DFT results

CuPt-ordered GaInP2, (11-20) facet, slab thickness = 4.1 Å by DFT (PBE) -> computed energy gap 1.9 eV [measured: bulk Ga0.5In0.5P (CuPt-ordered, R3m): band gap 1.85 eV (298 K, ordered alloy, smallest gap observed)]
tetragonal BiCaFZn [P4/nmm], (100) facet, slab thickness = 8.4 Å by HSE06@PBE -> computed energy gap 0.6 eV
SnO2 [P3121] by HSE06@PBE -> computed energy gap 3.3 eV [measured: SnO2 (P42/mnm): band gap 3.47 eV (298 K)]
thortveitite-type magnesium pyroarsenate, (110) facet, slab thickness = 10.2 Å by r2SCAN meta-GGA (remark: doubtful: the cells may differ in a second way, such as a distortion that only some of them made, so their differences needn't come from the stated change) -> computed energy gap 4.2 eV
monoclinic InN2Sc [C2/m], (100) facet, slab thickness = 13.7 Å by DFT (PBE) -> computed energy gap 1.5 eV
GeSiO4 [Pc], (010) surface, 15.3 Å film by PBE+D3 -> computed energy gap 1.6 eV
C49 zirconium disilicide, (110) facet, slab thickness = 3.6 Å by DFT (PBE) -> computed energy gap 0.0 eV [measured: bulk ZrSi2 (Cmcm): band gap 0 eV (metallic, no gap)]
rock-salt germanium monosulfide [Fm-3m] by DFT (PBEsol) -> computed energy gap 0.0 eV [measured: GeS (Pnma): band gap 1.8 eV (300 K)]
orthorhombic BN (boron nitride) [Fmm2], 2D sheet, 4 ML by HSE06@PBE -> computed energy gap 5.0 eV [measured: BN (hexagonal, P63/mmc): band gap 5.9 eV (monolayer, 298 K, approximate value)]
D023 titanium trialuminide, (100) facet, slab thickness = 9.7 Å by DFT (PBE) -> computed energy gap 0.0 eV [measured: bulk TiAl3 (phase not stated): band gap 0 eV (metallic, no gap)]
C49 TiSi2 [Cmcm], (100) surface, 7.0 Å film by optB88-vdW -> computed energy gap 0.0 eV [measured: bulk TiSi2 (C49, Cmcm): band gap 0 eV (metallic, no gap)]
rhombohedral SSeZn2 [R3m], (11-20) facet, slab thickness = 7.9 Å by HSE06@PBE -> computed energy gap 3.1 eV
rhombohedral Cd2HgS5Zn2 [R3m], (11-20) facet, slab thickness = 4.0 Å by DFT (PBEsol) -> computed energy gap 2.1 eV
orthorhombic As3In5P2 [Imm2] by PBE+D3(BJ) -> computed energy gap 0.0 eV [measured: As3In5P2 (alloy, F-43m): band gap 0.79 eV (film, 77 K, photoluminescence)]
Sc2AlAs3 [Immm] by DFT-LDA -> computed energy gap 0.0 eV
CaCdBr4 [C2/m], sheet, 2 layers by r²SCAN+D3(BJ) -> computed energy gap 3.9 eV
SnGeS2 [Pmc21], sheet, 2 layers by GLLB-SC -> computed energy gap 1.9 eV
orthorhombic Mg2O3Zn [Immm] by HSE06@PBE -> computed energy gap 4.5 eV
trigonal Al3Cu2 [P-3m1], (10-10) facet, slab thickness = 10.8 Å by DFT (PBEsol) -> computed energy gap 0.0 eV
tetragonal BrFNa2 [P4/mmm], (110) facet, slab thickness = 11.2 Å by DFT (PBE) -> computed energy gap 4.4 eV
monoclinic MoS3TeW [Pm], 2D sheet, 1 layer thick by r²SCAN+rVV10 -> computed energy gap 1.7 eV
Ni2Cu5 [R-3m] by DFT (PBE) -> computed energy gap 0.0 eV
monoclinic AsGa3InPSb2 [Cm] by r²SCAN+SOC (remark: doubtful: the gap is so narrow that the bands may be crossed or inverted) -> computed energy gap 0.1 eV
monoclinic Mo2S5Se3W2 [Cm], 2D sheet, 1 layer thick by r²SCAN+D3(BJ) -> computed energy gap 1.8 eV